Simulation summary

MACE-MPA-0 (machine-learned potential) gives MgGaInO₄ (R3m) a formation energy of -2.15 eV atom⁻¹. PBE+D3(BJ) gives Cu2Bi2Al2S3Cl8 (P63/m) a formation energy of -1.06 eV atom⁻¹. DFT-PBEsol gives a (100)-oriented surface of CuNi₂ (I4/mmm) (4.9 Å slab) a magnetic moment of 0.37 Bohr magnetons per atom. PET-OMat-S (machine-learned potential) predicts that the neutral S vacancy in ReSTe (I4̄m2) (24 atoms per supercell, pure elements as reference) has a formation energy E_f of 3.20 eV. DFT-r2SCAN predicts that t-HfO₂ has an average volume per atom of 11.1 Å^3/atom. As measured, HfO2 (P21/c) has a volume of 11.53 Å³/atom (diffraction). DFT-PBEsol gives a (100)-oriented surface of Li₂GeO₃ (Cmc2₁) (14.4 Å slab) an average nearest-neighbour interatomic distance of 1.801 Å, a height difference between the highest and lowest nuclei in the film of 12.75 Å and a shortest nearest-neighbor distance of 1.716 Å. DFT-PBEsol predicts that the (11-20) surface of Pb3S2Se (P-3m1) (6.3 Å film) has an E_vac − E_F of 4.24 eV. PET-OMat-S (machine-learned potential) predicts that a (101)-oriented surface of Pb₂Rh (I4/mcm) (11.0 Å slab) has a surface energy of 0.53 J m⁻². MACE-MPA-0 (machine-learned potential) predicts that a neutral S antisite on the Ta site in a sheet of TaS₂ (sulfur-rich, 36 atoms/cell) has a formation energy E_f of 1.31 eV. PET-MAD-S 1.6 (machine-learned potential) predicts that Al₂InYN₄ (R3m) has an average volume per atom of 10.9 Å^3/atom. DFT-r2SCAN predicts that a (110)-oriented film of ScAg (~7 Å thick) has an electronic density of states near the Fermi level (within about 0.2 eV) of 1.048 states/eV per atom. PBE+D3(BJ) predicts that In2Al5AsSb6 (Cm) has a theoretical electronic band gap of 0.63 eV. PBEsol+D3(BJ) predicts that Te-site P (site 1 of 2) in Cd₆S₃SeTe₂ (P3m1) (1 in every 6 substituted) (remark: doubtful) has a total spin moment m_s of the cell of 0.236 Bohr magnetons and a largest atomic spin magnetic moment of 0.096 Bohr magnetons. PET-OMat-S (machine-learned potential) predicts that a sheet of MoReS4 (Pmmn) (1 layer) (remark: doubtful: it includes the strain energy of another functional's geometry) has a formation energy of -0.63 eV atom⁻¹. optB86b-vdW predicts that a two-dimensional (2D) nanosheet of SnO (Pmn2₁) (layer count 4) has an EA of 3.53 eV. Experimentally, SnO (P4/nmm) has an electron affinity of 3.8 eV (printed film about 4 nm thick, UPS). DFT-PBE gives Ga-site Fe in a sheet of GaS (1 in every 18 substituted) (remark: doubtful) a total spin moment m_s of the cell of 4.998 Bohr magnetons. rev-vdW-DF2 gives a two-dimensional (2D) nanosheet of GeSb₂SeTe₃ (R3m) (1L) (remark: doubtful) a valence band maximum below the vacuum level of 5.25 eV. HSE06@PBE gives a sheet of BiSbS3 (Cm) (1 layer) a valence band maximum below the vacuum level of 6.65 eV. SevenNet-0 (machine-learned potential) gives a neutral P antisite on the N site in In₄NP₂As (R3m) (32 atoms per supercell, pure elements as reference) a formation energy E_f of -1.65 eV. MACE-MPA-0+D3(BJ) (machine-learned potential) gives S (C2) (remark: doubtful: it relaxed to a cell whose proportions differ from the given one's by over 8%) an average volume per atom of 27.0 Å^3/atom. Measurements on S (Fddd) find a volume of 25.76 Å³/atom (298 K, diffraction). PBE+D3(BJ) gives HfSTe (P3m1) an average volume per atom of 25.1 Å^3/atom. DFT-PBEsol predicts that 4H-MnBaO₃ (remark: not the ground state) has an a-axis length of 5.616 Å and a unit-cell edge length c of 9.183 Å. As measured, MnBaO3 (P63/mmc) has a = 5.669, c = 9.375 Å (β, hexagonal, X-ray diffraction). DFT-PBEsol gives a (101̄0)-oriented surface of LiMgP (P6̄2m) (22.7 Å slab) an EA of 3.62 eV. DFT-PBE gives the (11-20) surface of InGaPSb (R3m) (8.6 Å film) an EA of 3.95 eV.